rocksalt europium(II) sulfide by r2SCAN+D4 → bulk modulus 56 GPa [observed: bulk modulus 61 GPa (298 K)]
LiI [Fm-3m] by BEEF-vdW → isotropic shear modulus 12.6 GPa, isotropic Young's modulus 31.4 GPa, orientation-averaged Poisson's ratio 0.242, C11 32.9 GPa, C12 14.0 GPa, C13 14.0 GPa [observed: shear modulus 10.89 GPa (NaCl structure, polycrystal, 298 K, Voigt-Reuss-Hill average of single-crystal constants, from single-crystal elastic constants), Young's modulus 27.45 GPa (NaCl structure, polycrystal, 298 K, Voigt-Reuss-Hill average of single-crystal constants, from single-crystal elastic constants), Poisson's ratio 0.264 (single crystal, 300 K), C11 28.5 GPa (NaCl type, 298 K, adiabatic), C12 14 GPa (single crystal, 298 K)]
CrCl2 (chromous chloride) [Pnnm] by revTPSS → V/N 23.5 Å³/atom [observed: volume 22.88 Å³/atom (diffraction)]
LiYF4 (yttrium lithium fluoride) [I41/a] by r2SCAN0 → V/N 11.7 Å³/atom [observed: volume 11.93 Å³/atom (diffraction)]
orthorhombic praseodymium scandate by PBEsol → static dielectric constant ε0 25.0 [observed: PrScO3 (Pnma): static permittivity 29 (film, along b, microwave microscopy)]
bismuthinite (bismuth(III) sulfide) [Pnma] by r2SCAN, Reuss's bound, as under hydrostatic pressure → bulk modulus 24 GPa [observed: bulk modulus 38.9 GPa (powder, pressure-volume equation of state)]
δ-yttrium(III) sulfide by PBE → formation enthalpy -2.11 eV atom⁻¹ [observed: formation enthalpy -1180 kJ/mol (298 K)]
CsBiGeS4 [P21/c], r2SCAN+rVV10 optimized structure by HSE06 → computed band gap 2.59 eV [observed: CsBiGeS4 (monoclinic): band gap 2.28 eV]
PdIn [Pm-3m] by AM05 → longitudinal velocity of sound 4.16 km/s, transverse sound speed cT 1.83 km/s, Debye temperature (ΘD) 233 K
ceria (cerium dioxide) [Fm-3m], based on the r2SCAN crystal structure by CAM-B3LYP → computed band gap 6.62 eV [observed: band gap 3.2 eV (approximate value)]
CrF2 [P21/c] by AM05 → computed band gap 0.80 eV
IrSe2 (iridium diselenide) [Pnma] by PBE → V/N 20.2 Å³/atom [observed: volume 19.35 Å³/atom (diffraction)]